Computed values

HSE06@PBE gives monoclinic In2GeSiO7 in Cm (+1.6% biaxial strain in the (100) plane) a theoretical E_gap of 4.15 eV. SevenNet-l3i5 (machine-learned potential) gives C3Si in R3m a cell volume per atom of 8.0 Å^3/atom. LDA gives monoclinic SnZnSi2O6 in C2/c a theoretical lowest direct bandgap of 3.284 eV. PBE+D3(BJ) gives Nb2WMoSe8 in Imm2 (-4.5% biaxial strain in the (010) plane) a strain energy of 59.38 meV per atom and a mean biaxial stress (tension positive) of -10.73 GPa. PBEsol predicts that hexagonal NaPt3B in P6/mmm has a theoretical E_gap of 0.00 eV. PET-OMat-S+D3(BJ) (machine-learned potential) gives BaCd2PAs in P4mm a ΔE_f of -0.45 eV per atom. PBE predicts that B2 TiRu in Pm-3m has an electronic DOS in a window of about ±0.2 eV centered on the Fermi energy of 0.264 states/eV per atom and an average Fermi velocity of 6.896 10⁵ m/s. PBEsol gives Gd2SiMoO8 in I-4 (+1.5% biaxial strain in the (001) plane, other dimensions held) a largest local magnetic moment (spin contribution) of 6.788 μ_B, a strain energy of 5.762 meV per atom and a mean biaxial stress (tension positive) of 5.424 GPa. As measured, unstrained Cs2SrV4O12 (P4/mmm) has a = 7.916, c = 5.58 Å (diffraction). r2SCAN gives tetragonal Cs2SrV4O12 in P4/mmm (+1.5% uniaxial strain along [001]) a lattice constant a of 7.899 Å, a lattice constant c of 5.713 Å, a ρ of 3.490 g/cm^3, a mean nearest-neighbor separation of 1.898 Å, a shortest Sr nearest-neighbour distance of 2.624 Å and a maximum first-shell bond length around strontium of 2.624 Å. When Ge (Fd-3m) at ambient pressure is measured, the volume is 22.63 Å³/atom (298 K, diffraction). PBEsol predicts that cubic Ge in Pm-3m (at 10 GPa) has a cell volume per atom of 17.1 Å^3/atom. GFN1-xTB (tight binding) gives trigonal MoTiS4 in P-3m1 (+1.5% biaxial strain in the (0001) plane) (remark: doubtful: it relaxed to a cell whose proportions differ from the given one's by over 8%) a cell volume per atom of 18.0 Å^3/atom. As measured, CoSi (P213) has a Debye temperature of 625 K (single crystal, from elastic constants, from measured low-temperature elastic constants). PBE predicts that B20 CoSi in P2_13 has a polycrystalline P-wave velocity of 7.502 km/s, a polycrystalline shear wave velocity of 4.180 km/s and an elastic-constant Debye temperature T_D of 625.5 K. PBE0@PBE predicts that GeSi3O8 in C2/m (+3% biaxial strain in the (100) plane) has a theoretical E_gap of 5.67 eV. PW91 gives tetragonal HfZrCN in P4/mmm a theoretical E_gap of 0.00 eV. r2SCAN predicts that orthorhombic IrHf2VO8 in Cmm2 has a ρ of 8.886 g/cm^3, a mean nearest-neighbor separation of 1.943 Å, a lattice constant a of 6.639 Å, a unit-cell parameter b of 6.687 Å, a lattice constant c of 6.130 Å and an avg. NN distance at the V site (6 neighbors) of 1.905 Å. r2SCAN predicts that tetragonal In5P4As in I-4m2 (+0.75% biaxial strain in the (001) plane) has a cell volume per atom of 26.4 Å^3/atom. rev-vdW-DF2 predicts that orthorhombic SnGeS2 in Pmn2_1 (remark: doubtful) has an electron effective mass m* of 0.25 mₑ. PBE+D3(BJ) predicts that 2H-WSe2 in P6_3/mmc (-3% uniaxial strain along [0001]) has a strain energy of 4.616 meV per atom and an axial stress under uniaxial loading (tensile positive) of -2.602 GPa. PBEsol predicts that monoclinic NaLiTi2O4 in C2/m (-2% biaxial strain in the (001) plane) has a cell volume per atom of 9.4 Å^3/atom. PBEsol gives trigonal HfTa2C2Si in P-3m1 (at 5 GPa) a cell volume per atom of 13.0 Å^3/atom. PBE predicts that hexagonal CaCdPb in P-62m has a cell volume per atom of 28.7 Å^3/atom. PBEsol predicts that tetragonal KLiSe in P4/nmm has a theoretical lowest direct bandgap of 2.606 eV. LDA gives fcc Sn an electronic DOS in a window of about ±0.2 eV centered on the Fermi energy of 0.513 states/eV per atom. r2SCAN+rVV10 predicts that InSc3O6 in Cm has a theoretical lowest direct bandgap of 4.309 eV.